{"compound": "B20 CoSi", "space_group": "P213", "method": "DFT-LDA", "computed band gap [eV]": 0.00}
{"compound": "Cu3Au-type HfIr3", "method": "DFT (PBEsol)", "density of states within about 0.2 eV of the Fermi level [states/eV per atom]": 0.694, "mean Fermi velocity [10⁵ m/s]": 5.061, "shear modulus (Hill average) [GPa]": 169.8, "Young's modulus (Hill average) [GPa]": 430.3, "elastic constant C11 [GPa]": 454.2, "elastic constant C12 [GPa]": 235.3}
{"compound": "B2 cobalt aluminide", "system": "uniaxial strain ∥ [001]: -2%", "method": "DFT (PBEsol)", "phonon-limited resistivity at 300 K [μΩ cm]": 3.9, "experiment": "unstrained CoAl (Pm-3m): resistivity 14 μΩ cm (295 K)"}
{"compound": "AuAg2Sb", "space_group": "#164", "method": "r2SCAN meta-GGA", "volume [Å³ per atom]": 20.0}
{"compound": "AlB2N3", "space_group": "I-4m2", "system": "+0.5% biaxial strain in the (100) plane", "method": "DFT (PBEsol)", "electron effective mass [electron masses]": 0.43}
{"compound": "MgZn3S4", "space_group": "#215", "method": "PET-MAD-S 1.6 (machine-learned potential)", "energy of mixing from ZnS and MgS in the F-43m structure [meV/atom]": 11.94}
{"compound": "nickeline (NiAs)", "space_group": "P63/mmc", "system": "+2% biaxial strain in the (11-20) plane", "method": "r2SCAN meta-GGA", "density of states within about 0.2 eV of the Fermi level [states/eV per atom]": 0.466, "mean Fermi velocity [10⁵ m/s]": 6.517, "Drude plasma energy (mean over directions) [eV]": 6.568, "resistivity times mean free path, ρλ (mean over directions) [10⁻¹⁶ Ω m²]": 8.665}
{"compound": "shandite Ni3Pb2S2", "method": "DFT (PBEsol)", "elastic constant C44 [GPa]": 37.77, "Poisson's ratio (Hill average)": 0.321, "longitudinal speed of sound in a polycrystal [km/s]": 3.542, "transverse speed of sound in a polycrystal [km/s]": 1.818, "elastic Debye temperature [K]": 234.8}
{"compound": "indium(I) iodide", "space_group": "#194", "system": "using the LaI cell parameters", "method": "DFT (PBEsol)", "mean distance to the nearest neighbour [Å]": 3.268, "mean distance from the In site to its 6 nearest neighbours [Å]": 3.268}
{"compound": "A15 V3Sn", "method": "r2SCAN meta-GGA", "volume [Å³ per atom]": 15.0, "experiment": "volume 15.23 Å³/atom (diffraction)"}
{"compound": "KAg3Cl4", "space_group": "#221", "method": "PET-OMAD-S (machine-learned potential)", "volume [Å³ per atom]": 22.2}
{"compound": "CuIr", "space_group": "#123", "method": "DFT-LDA", "formation energy [eV per atom]": 0.31}
{"compound": "Sn3Si5", "space_group": "#115", "method": "DFT-LDA", "shear modulus (Hill average) [GPa]": 42.91, "Young's modulus (Hill average) [GPa]": 107.2, "elastic constant C11 [GPa]": 133.8, "elastic constant C12 [GPa]": 30.82, "elastic constant C13 [GPa]": 50.35, "elastic constant C33 [GPa]": 112.3}
{"compound": "Al", "space_group": "Fm-3m", "method": "r2SCAN meta-GGA", "density of states within about 0.4 eV of the Fermi level [states/eV per atom]": 0.374}
{"compound": "rock-salt magnesium telluride", "method": "DFT (PBEsol)", "Poisson's ratio (Hill average)": 0.230, "longitudinal speed of sound in a polycrystal [km/s]": 4.394, "transverse speed of sound in a polycrystal [km/s]": 2.602, "elastic Debye temperature [K]": 290.5}
{"compound": "WPtSi", "space_group": "#216", "method": "PET-OMat-S (machine-learned potential)", "elastic constant C11 [GPa]": 153.3, "elastic constant C12 [GPa]": 207.5, "elastic constant C44 [GPa]": -48.31}